Calculations on beta-GaSe (P63/mmc) with GLLB-SC yield a theoretical band gap of 1.79 eV. As measured, it has a band gap of 2.09 eV (hexagonal).
With rVV10, we obtain for Cl (P2<sub>1</sub>/c, #14) (at 1.5 GPa) a cell volume per atom of 23.9 Å^3/atom. Measurements on Cl (Cmce) at ambient pressure find a volume of 29.12 Å³/atom (160 K, diffraction).